Q: What does r2SCAN meta-GGA give for TiNbSbO6 (space group Cc)?
A: The magnetization M is 0.00 μ_B/atom.

Task: estimate the r2SCAN meta-GGA result for Li4NCl (space group R-3m).
Answer: mean atomic volume 12.5 Å³/atom

Task: estimate the optB86b-vdW result for Tl2P2S6 (space group Immm).
Answer: magnetization M 0.00 μ_B/atom

Task: estimate the evGW0 from PBE result for InPS4 (space group I-4).
Answer: minimum vertical QP gap in eigenvalue-only self-consistent GW with fixed W (evGW0) 4.09 eV
Measurements on it find a band gap of 3.44 eV.

Q: What does r2SCAN meta-GGA give for KAuCd4As2 (space group R-3m)?
A: The magnetization M is 0.00 μ_B/atom.

Task: estimate the r2SCAN meta-GGA result for LaZnIn3 (space group I4mm).
Answer: volumetric mass density 7.30 g/cm³, energy relative to competing phases 29 meV atom⁻¹ and DOS(E_F) 0.23 per eV per atom

Q: What does r2SCAN meta-GGA give for B2 ZrCo?
A: The volumetric mass density is 7.54 g/cm³, the energy relative to competing phases is -128 meV atom⁻¹, the cohesive energy is 5.53 eV atom⁻¹ and the DOS(E_F) is 0.52 per eV per atom.
Experiment gives it a density of 7.7 g/cm³.

Q: What does r2SCAN meta-GGA give for PdAg4Zn4In (space group P4mm)?
A: The magnetization M is 0.00 μ_B/atom.

Q: What does r2SCAN meta-GGA give for Nb2O (space group P-31m)?
A: The magnetization M is 0.00 μ_B/atom.

Q: What does r2SCAN meta-GGA give for CaTi5Pd2 (space group P4/mmm)?
A: The heat of formation is -0.29 eV atom⁻¹.

Task: estimate the HSE06 hybrid DFT result for LiMgGaTeO6 (space group R3).
Answer: calculated smallest direct band-gap energy E_g,dir 4.31 eV, volumetric mass density 5.41 g/cm³ and energy relative to competing phases 44 meV atom⁻¹

Task: estimate the r2SCAN+rVV10 result for Re3SnAs6 (space group I4/mmm).
Answer: volumetric mass density 10.85 g/cm³, energy relative to competing phases 9 meV atom⁻¹ and cohesive energy 4.68 eV atom⁻¹

Q: What does r2SCAN meta-GGA give for Ba2PdAl7 (space group P4mm)?
A: The solar absorptance of a flat surface is 39 %, the localised surface plasmon Q factor (−ε_1/ε_2) for 633 nm light is 0.17, the reflectance at 633 nm is 59 %, the visible light transmittance of a film 10 nm thick is 21 %, the difference in %R between polarizations (λ = 633 nm) is 12 points and the mean imaginary relative permittivity ε″ due to interband transitions in the 800–2500 nm range is 31.9.

Q: What does DFT (PBEsol) give for Zr2NbP3 (space group P63/mmc)?
A: The magnetization M is 0.00 μ_B/atom.

Q: What does r2SCAN, of the electrons alone, at long wavelengths give for Li2HgO2 (space group I4/mmm)?
A: The n is 1.833 and the double refraction is 0.279.

Q: What does DD-r2SCANH with spin-orbit coupling give for RbTl3Cr2O8 (space group P21/m)?
A: The lowest direct band-to-band transition energy minus band gap in DD-r2SCANH is 0.24 eV.

Q: What does r2SCAN meta-GGA give for NaSrP (space group P-62m)?
A: The volumetric mass density is 3.10 g/cm³ and the energy relative to competing phases is -82 meV atom⁻¹.

Q: What does r2SCAN+rVV10 give for ZnC2H6 (space group Pnnm)?
A: The calculated bandgap is 4.78 eV.

Task: estimate the r2SCAN+D4 result for Lu2SiBr2 (space group P-3m1).
Answer: heat of formation -1.50 eV atom⁻¹

Q: What does r2SCAN meta-GGA give for DyTaO4 (space group P2/c)?
A: The bulk modulus K is 165 GPa.

Q: What does r2SCAN meta-GGA give for ordered PtCd0.5Zn0.5 (space group Pmmm)?
A: The heat of formation is -0.49 eV atom⁻¹.

Task: estimate the r2SCAN meta-GGA result for ordered Cs0.5K0.5ClF (space group P4/mmm).
Answer: ion-clamped dielectric constant 2.56, lowest zone-centre optical mode frequency 14 1/cm, max. Gamma-point phonon frequency (incl. LO/TO splitting) 433 1/cm, frequency of the softest polar mode 34 1/cm and static birefringence 1.26

Task: estimate the r2SCAN+rVV10 result for RbBiTi2O6 (space group P4/mmm).
Answer: energy relative to competing phases 66 meV atom⁻¹

Task: estimate the PBEsol, fully quasi-harmonic result for KB6 (space group Pm-3m).
Answer: full-QHA α_V/3 at room temperature (PBEsol) 4.9 ×10⁻⁶ K⁻¹

Task: estimate the r2SCAN+rVV10 result for RbB2F7 (space group C2).
Answer: lowest zone-centre optical mode frequency 54 1/cm and max. Gamma-point phonon frequency (incl. LO/TO splitting) 1296 1/cm

Task: estimate the r2SCAN+rVV10 result for Be3As2 (space group I-42d).
Answer: mean atomic volume 14.7 Å³/atom

Q: What does r2SCAN meta-GGA give for ThAuGe (space group P3m1)?
A: The electrical resistivity due to phonon scattering at room temperature along the least resistive direction is 65.30 micro-ohm cm, the electrical resistivity anisotropy ratio (max/min) is 1.51, the Ziman resistivity ρ_e-ph at T = 77 K (r²SCAN) is 18.83 micro-ohm cm, the phonon-limited temperature coefficient of resistivity α (r2SCAN, 300 K) is 0.34 % per K, the Drude momentum relaxation time at room temperature calculated with r²SCAN is 5.0 fs and the intraband plasma energy at the r2SCAN level is 3.40 eV.

Q: What does r2SCAN+rVV10 give for MgSiF6 (space group R-3)?
A: The lowest zone-centre optical mode frequency is 133 1/cm and the max. Gamma-point phonon frequency (incl. LO/TO splitting) is 870 1/cm.

Task: estimate the r2SCAN+rVV10 result for LuAgCd2Te4 (space group I-42m).
Answer: heat of formation -0.64 eV atom⁻¹

Task: estimate the r2SCAN meta-GGA result for Nb5V4S (space group Amm2).
Answer: current spin polarization (I_maj − I_min)/(I_maj + I_min) 0.0 %, minimum plasma energy ħω_p over all directions 1.17 eV, highest Drude plasma frequency along any direction 4.43 eV, electron mean free path–resistivity product λρ_0 11.4 10⁻¹⁶ Ω m², ρ₀λ in the most favourable transport direction 7.3 10⁻¹⁶ Ω m² and ρλ figure of merit along the least favorable axis 72.9 10⁻¹⁶ Ω m²

Q: What does r2SCAN meta-GGA give for K2TlAgF6 (space group R3)?
A: The calculated bandgap is 2.03 eV.

Q: What does r2SCAN+rVV10 give for Na5AgTe3 (space group I-4m2)?
A: The mean atomic volume is 29.7 Å³/atom.